Ta4SnC2P (P-6m2) by r²SCAN => volume 14.6 Å³ per atom
Rh3InSnSe2 (R-3m) by r²SCAN => resistivity times mean free path along worst axis 64.9 ×10⁻¹⁶ Ω m²
14H-SiC (P3m1, no. 156) by r²SCAN => shear modulus 203 GPa, Young's modulus 469 GPa, Poisson ratio 0.16, density 3.22 g/cm³, hydrostatic bulk modulus 228 GPa, universal anisotropy index 0.11 [measured: SiC (4H, P63mc): Poisson's ratio 0.14 (single crystal, 298 K); SiC (hexagonal, P63mc): density 3.21 g/cm³ (293 K); SiC (phase not stated): Young's modulus 480 GPa; SiC (zinc blende (3C, beta), F-43m): bulk modulus 225 GPa (quoted earlier experiment); SiC (α, P63mc): shear modulus 177 GPa (ceramic, sintered)]
AlIr2TaSr (I-4m2, no. 119) by r²SCAN => mean interband ε2 from 800 to 2500 nm 31